DFT results

MgNi2Al in P4/mmm, +2.25% uniaxial strain along [110] / DFT (PBEsol) / lowest Γ-point phonon frequency excluding acoustic modes (imaginary reported as negative) 165.7 cm-1
TeP2O6F2 in P-3 / r2SCAN+D4 / calculated direct gap Eg,dir 4.308 eV
Ta2O5 in Cmmm, (001) biaxial strain, ε∥ = +2%, ε⊥ = 0 / hybrid DFT (HSE06) / calculated direct gap Eg,dir 4.206 eV; vs experiment: unstrained Ta2O5 (Amm2): band gap = 4.0 eV (powder, diffuse reflectance)
BaIn2O4 in Fd-3m / MACE-MPA-0 (machine-learned potential) / compression modulus 100 GPa
Zn3S2Te in I-4m2 / PET-OMat-S (machine-learned potential) / lowest Γ-point phonon frequency excluding acoustic modes (imaginary reported as negative) 55.43 cm-1 / mean κ_lat (T = 300 K) 9.028 W m⁻¹ K⁻¹ / basal-plane (⊥ c) lattice thermal conductivity at T = 300 K 10.08 W m⁻¹ K⁻¹ / directionally averaged lattice thermal conductivity at 300 K without isotope scattering 9.366 W m⁻¹ K⁻¹
MgCuP in P63mc / DFT (r2SCAN) (remark: without LO-TO splitting) / top zone-centre optical mode 323 cm-1
Zr3Sn in P6_3/mmc / HSEsol / calculated bandgap 0.00 eV; vs experiment: Zr3Sn (A15, Pm-3n): band gap = 0 eV (a metal, no gap)
Al2ZrO5 in Cmcm / PBEsol+U / conduction-band effective mass 1.45 m_e
K2Li2SnTe4 in Fmm2, biaxially strained by +2.4% in the (001) plane / HISS / calculated bandgap 2.08 eV
Sr4GeS5 in I4, at 2 gigapascals / DFT (LDA) / calculated bandgap 1.90 eV
Mo2AuC in R-3m / DFT (PBEsol) / compression modulus 236 GPa
Pt3Ni2Au in P4/mmm / hybrid DFT (HSE06) (remark: doubtful: the run may have ended in a false, metastable or unconverged electronic or spin state) / DOS near EF (about ±0.2 eV) 0.358 states/eV per atom / spin polarisation of the electronic states near the Fermi level -26.97 %
SrPdPt3Ag in R3m / r2SCAN+SOC / DOS near EF (about ±0.4 eV) 0.544 states/eV per atom / energy relative to the composition-weighted average of SrPd4Ag and SrPt4Ag in their F-43m forms -3.673 meV atom⁻¹
Hf3TiN4Br4 in Pm / MACE-MPA-0+D3(BJ) (machine-learned potential) / atomic volume 18.2 A^3/atom
Sn5SSe3Te in I4mm / PET-OMAD-S (machine-learned potential) / atomic volume 26.9 A^3/atom
SrAg5 in P6/mmm, +3% biaxial strain in the (11-20) plane / DFT (LDA) / atomic volume 20.7 A^3/atom; vs experiment: unstrained SrAg5 (P6/mmm): volume = 21.47 Å³/atom (diffraction)
MgPb2S2Se in I4/mmm / SCAN / conduction-band effective mass 0.28 m_e
BiSb3Se6 in Pm / r2SCAN+D3(BJ) / formation energy per atom -0.31 eV/atom
ScGe2 in Cmcm / PET-OMAD-S (machine-learned potential) (remark: without LO-TO splitting) / top zone-centre optical mode 271 cm-1
Mn3ZnS2Te2 in Pm / hybrid DFT (HSE06) / atomic volume 26.2 A^3/atom
V2Al3Zn3 in C222 / hybrid DFT (HSE06) / magnetic moment 0.38 Bohr magnetons per atom
Pt2Mo-type VNi2, biaxially strained by -0.8% in the (010) plane / DFT (r2SCAN) / first-shell Ni bond distance (max.) 2.522 angstrom / strain perpendicular to the (010) plane 1.089 %
In2GaP3 in P3m1 / hybrid DFT (HSE06) / calculated direct gap Eg,dir 1.394 eV
RbTaF6 in Fm-3m / SevenNet-l3i5 (machine-learned potential) / compression modulus 11 GPa